DFT results

Q: What does r2SCAN give for Ir3Ga [Pm-3m]?
A: The average volume per atom is 14 A^3/atom.

Task: estimate the PBEsol result for Hf2Zr2C3N [#166].
Answer: average volume per atom 12 A^3/atom

Q: What does PBEsol give for hcp Sc [P63/mmc]?
A: The average volume per atom is 24 A^3/atom.
When it is measured, the volume is 24.81 Å³/atom (diffraction).

Task: estimate the MACE-MPA-0 (machine-learned potential) result for Li2MnCl4 [#69].
Answer: average volume per atom 20 A^3/atom

Task: estimate the PBE result for Zr2TiNiSi4 [#6].
Answer: average volume per atom 16 A^3/atom

Task: estimate the MACE-MPA-0 (machine-learned potential) result for hexagonal WC [#187].
Answer: average volume per atom 10 A^3/atom
Measurements on it find a volume of 10.38 Å³/atom (diffraction).

Task: estimate the PBEsol result for In3AlSb4 [#156].
Answer: average volume per atom 33 A^3/atom

Task: estimate the r2SCAN result for ZrW2TaSi8 [#21].
Answer: average volume per atom 15 A^3/atom

Q: What does r2SCAN give for YbMg2Sb2 [#164]?
A: The average volume per atom is 28 A^3/atom.
Experiment gives YbMg2Sb2 (P-3m1) a volume of 28.24 Å³/atom (diffraction).

Q: What does PET-OMat-S (machine-learned potential) give for In3GaAl2N6 [#156] (P3m1 site ordering, fraction of unlike pairs = 25%)?
A: The average volume per atom is 13 A^3/atom.

Task: estimate the GFN1-xTB (tight binding) result for In3GaN4 [P3m1] (+0.5% biaxial strain in the (0001) plane).
Answer: average volume per atom 16 A^3/atom

Q: What does PET-MAD-S 1.6 (machine-learned potential) give for Sr2NF [#166]?
A: The average volume per atom is 19 A^3/atom.